PBE+U run on Cu2Cr2V2O11 [C2/m] finished: maximum local spin moment = 2.010 μ_B
LDA run on Rb4Ca3CdCl12 [Im-3m], ε_[001] = +1.5%, uniaxial finished: me* = 0.45 m_0
PBE run on MgCdZn4O6 [Cm], ε_[010] = -1.6%, uniaxial finished: me* = 0.16 m_0
PBEsol run on ZrWC [Ima2] finished: lattice constant a = 5.151 Å, b = 5.532 Å, c lattice constant = 5.499 Å, calculated density = 12.17 g/cc, nearest-neighbor distance averaged over all atoms = 2.392 Å
PBE run on hexagonal ZnSe finished: bulk modulus B0 = 57 GPa; vs observed: ZnSe (zincblende, F-43m): bulk modulus 62 GPa (ultrasonic)
PET-OMAD-S+D3(BJ) (machine-learned potential) run on wurtzite GaSb, +0.5% isotropic strain within the (0001) plane (remark: without LO-TO splitting) finished: highest optical phonon frequency at Γ = 222 cm⁻¹; vs observed: GaSb (F-43m): highest zone-centre phonon 226 cm⁻¹ (by Raman scattering, on a bulk sample)
MACE-MPA-0 (machine-learned potential) run on In2GaP3 [I-4m2] finished: lowest optical phonon frequency at Γ (imaginary shown as negative) = 68.72 cm⁻¹
PBE run on Ge5Sn3 [P3m1] finished: heat of formation = 0.0 eV/atom
rev-vdW-DF2 run on TaMo2ReS8 [Pmm2] finished: mean atomic volume = 18 A^3/atom
MACE-MPA-0 (machine-learned potential) run on BiRuO3 [R3c], ε_[0001] = +2.4%, uniaxial finished: elastic strain energy = 1.553 meV/atom, uniaxial stress σ (positive in tension) = 1.608 GPa
r2SCAN+rVV10 run on Ti2IrPtSi4 [Pm], +1% strain along the [010] axis, no transverse cell relaxation finished: electronic DOS in a window of about ±0.2 eV centered on the Fermi energy = 0.423 states/eV per atom
PBE+D3(BJ) run on Ga4Se3S [P3m1] finished: calculated minimum direct band gap = 0.974 eV
PBE+U run on BaPbTi2O6 [Pmm2] (remark: doubtful) finished: mh* (harmonic average over directions) = 1.429 m_0
LDA run on WC-type NbN, ε_[0001] = +1%, uniaxial (remark: without LO-TO splitting) finished: highest optical phonon frequency at Γ = 544 cm⁻¹
PBE run on SiC [P3m1] finished: lowest optical phonon frequency at Γ (imaginary shown as negative) = 164.7 cm⁻¹, average high-frequency dielectric constant = 7.081; vs observed: SiC (phase not stated): electronic permittivity 6.52 (300 K)
r²SCAN run on Ruddlesden–Popper Li2SrNb2O7 [I4/mmm] finished: calculated minimum direct band gap = 2.470 eV
PET-MAD-S 1.6 (machine-learned potential) run on spinel ZnGa2O4 [Fd-3m], +1.2% uniaxial strain along [111] finished: elastic strain energy = 1.283 meV/atom, uniaxial stress σ (positive in tension) = 3.396 GPa
PBE run on Y2Al5BN8 [P3m1], at 3 GPa finished: mh* (harmonic average over directions) = 0.886 m_0
MACE-MPA-0 (machine-learned potential) run on WTiSi [Cmcm] finished: mean atomic volume = 15 A^3/atom
Buckingham (force field) run on anatase TiO2 [I41/amd] finished: Voigt–Reuss–Hill shear modulus = 58.64 GPa, isotropic Young's modulus in the Voigt–Reuss–Hill (VRH) scheme = 158.4 GPa, Poisson's ratio from the Hill-averaged bulk and shear moduli = 0.350, longitudinal acoustic velocity (polycrystalline average) = 8.080 km/s, polycrystalline shear wave velocity = 3.878 km/s, Debye temperature from elastic constants = 577.8 K; vs observed: TiO2 (P42/mnm): shear modulus 111.5 GPa (polycrystal, 298 K, density 4250 kg/m3, read from graph), Poisson's ratio 0.28 (296 K, purity 99.6%, sample density 4.01 g/cm3), transverse speed of sound 5.14 km/s (Voigt-Reuss-Hill average of measured elastic constants); TiO2 (phase not stated): Young's modulus 283 GPa (298 K, isotropic average from single-crystal elastic constants), Debye temperature 782 K; TiO2 (rutile, P42/mnm): longitudinal speed of sound 9.21 km/s (isotropic polycrystalline average)
HSE06 run on GeO2 [C2221] finished: calculated minimum direct band gap = 5.001 eV; vs observed: GeO2 (rutile, P42/mnm): band gap 4.68 eV
PET-MAD-S 1.6 (machine-learned potential) run on Mg2Cu5 [I4/mmm], +3% biaxial strain in the (001) plane finished: mean atomic volume = 14 A^3/atom
LDA run on GeTe [P63mc] finished: total energy with respect to the NaCl-type structure = 192.2 meV/atom
PBE run on Cu2SeTe [P-6m2], +1.6% uniaxial strain along [0001], other dimensions held finished: electronic DOS in a window of about ±0.2 eV centered on the Fermi energy = 0.601 states/eV per atom, average vF = 6.208 10⁵ m/s
PBEsol run on PtSiC [F-43m] finished: mean atomic volume = 13 A^3/atom
PBE+rVV10L run on Cd2WMoO8 [P2], +2.4% strain along the [001] axis, no transverse cell relaxation (remark: doubtful: the k-points may have missed a band edge, or a crossing of bands) finished: me* = 1.48 m_0
PBE run on SiGe [P3m1] finished: Voigt–Reuss–Hill shear modulus = 55.17 GPa, isotropic Young's modulus in the Voigt–Reuss–Hill (VRH) scheme = 132.8 GPa, stiffness matrix element C11 = 155.6 GPa, stiffness matrix element C12 = 38.89 GPa, stiffness matrix element C13 = 30.00 GPa
PBE+U run on Gd2Ru3Tl9 [Cmcm] finished: lattice constant a = 14.67 Å, b = 8.478 Å, c lattice constant = 10.63 Å
PBE run on L12 Zr3Al finished: electronic DOS in a window of about ±0.2 eV centered on the Fermi energy = 0.753 states/eV per atom, average vF = 3.210 10⁵ m/s, intraband plasma frequency ωp (isotropic average) = 3.632 eV, bulk resistivity × MFP, directional mean = 15.11 10⁻¹⁶ Ω m²
r2SCAN+D3(BJ) run on PtSeS [P3m1], +3% biaxial strain parallel to (0001), zero out-of-plane strain finished: elastic strain energy = 26.16 meV/atom, average in-plane stress (σxx + σyy)/2 (tensile > 0) = 6.698 GPa
PBE run on ZrSi3O8 [R3m] finished: mh* (harmonic average over directions) = 1.701 m_0
PBEsol run on GaAlN2 [P3m1], P3m1 order with 25% unlike pairs finished: lattice constant a = 3.147 Å, c lattice constant = 10.18 Å, calculated density = 4.744 g/cc, nearest-neighbor distance averaged over all atoms = 1.911 Å